phonons alone in r2SCAN, at 300 K predicts that Pd₅LiSe [P4/mmm] has a mean free path of electrons at 300 K in r2SCAN of 11.2 nm.

HSE06 hybrid DFT predicts that RbGaSi2Te6 [P1] has a calculated band gap of 2.15 eV.

PBEsol, at 300 K with vibrations gives CuF₃ [R3̄c] a volume at 300 K with vibrations by PBEsol of 11.90 Å³ per atom.

In experiments on YPO4 (I41/amd), the optical gap is 8.55 eV (powder, 7 K, exciton peak in VUV luminescence excitation spectrum). HSE06 hybrid DFT predicts that xenotime YPO₄ has a calculated band gap of 7.84 eV.

linear response in PBEsol gives ZnCu₃RhSc [R3m] an electron-phonon coupling λ of 0.42.

r2SCAN meta-GGA gives TaLiF₆ [R3̄] a volume of 13.3 Å³ per atom.

r2SCAN+rVV10 predicts that CaSiP2 [I-42d] has a volume of 21.4 Å³ per atom.

an independent-particle absorption spectrum (r2SCAN+rVV10, shifted to HSE06's gap) gives TaK₃Se₄ [I4̄3m] a birefringence at 589 nm of 0.000, a refractive index at 589 nm of 2.32 and a calculated height of the onset of absorption above the band gap of 0.00 eV.

HSE06 hybrid DFT predicts that cubic perovskite CdCsF₃ has a calculated band gap of 5.42 eV.

r2SCAN meta-GGA gives GaLaSe₂ [R3̄m] a density of 5.12 g/cm³, an energy above competing phases of 194 meV/atom and a cohesive energy of 4.40 eV/atom.

r2SCAN meta-GGA gives LaIrGe2 [Cmcm] a phonon-limited resistivity at 300 K along the best direction of 22.10 μΩ cm.

a learned potential, harmonic, on a structure that the potential relaxed and DFT didn't predicts that VBaO₃F [Pnma] has a lowest optical phonon at Γ (negative if imaginary) by a learned potential of 43 cm⁻¹, a highest phonon at Γ without the LO shift by a learned potential of 943 cm⁻¹, a lowest phonon among the waves that double the cell (negative if imaginary) by a learned potential of 23 cm⁻¹, a most imaginary phonon (negative, or 0 if there is none) by a learned potential of 0 cm⁻¹, a top of the phonon spectrum by a learned potential of 1010 cm⁻¹ and a mean phonon frequency by a learned potential of 339 cm⁻¹.

As measured, GaSe (P63/mmc) has a volume of 24.13 Å³/atom (diffraction). vdW-DF-cx predicts that beta-GaSe has a volume of 24.4 Å³ per atom.

Measurements on LiCl (NaCl structure, Fm-3m) find a band gap of 9.4 eV. HSE06 hybrid DFT predicts that LiCl [P63mc] has a calculated least direct gap of 7.42 eV.

Experiment gives CuRbO (I4/mmm) a volume of 22.04 Å³/atom (diffraction). rev-vdW-DF2 predicts that CuRbO [I4/mmm] has a volume of 21.8 Å³ per atom.

r2SCAN meta-GGA predicts that V₂PtBaO₈ [C2/m] has an electron effective mass of 1.82 electron masses.

Measurements on TiOF (rutile, P42/mnm) find a density of 4.22 g/cm³ (X-ray density, X-ray cell). r2SCAN+U predicts that TiOF [P4/mmm] has a density of 4.09 g/cm³, an energy above competing phases of 50 meV/atom and a states at Fermi level of 0.07 per eV per atom.

r2SCAN meta-GGA predicts that HgPd₅Sb [P4/mmm] has a phonon-limited resistivity at 300 K of 8.6 μΩ cm.

Experiment gives ThOBr2 (phase not stated) a formation enthalpy of -283 kcal/mol (single crystal, 298 K). r2SCAN meta-GGA predicts that ThOBr₂ [P2₁/m] has a formation energy of -2.86 eV per atom.

r2SCAN+rVV10 predicts that Y₂PbBr₄Cl₄ [C2/m] (remark: without LO-TO splitting) has a highest zone-center phonon of 274 cm⁻¹.

r2SCAN+rVV10 predicts that AlN₃Cl₂ [P1̄] has a density of 2.38 g/cm³ and a cohesive energy of 4.20 eV/atom.

HSE06 hybrid DFT predicts that GaCsOCl₂ [Pbcm] has a calculated least direct gap of 5.55 eV.

r2SCAN+D4 predicts that SiI₂ [P3̄m1] has a formation energy of -0.03 eV per atom.

r2SCAN meta-GGA predicts that ZrMgN₂ [I4₁/amd] has a mass of the holes' large polaron of 0.827 mₑ, a Fröhlich coupling α of the electrons of 0.80, a binding of the electrons' large polaron of 65.1 meV, a Fröhlich coupling α of the holes of 1.13, a binding of the holes' large polaron of 93.3 meV and a mean energy of the longitudinal polar phonons of 81 meV.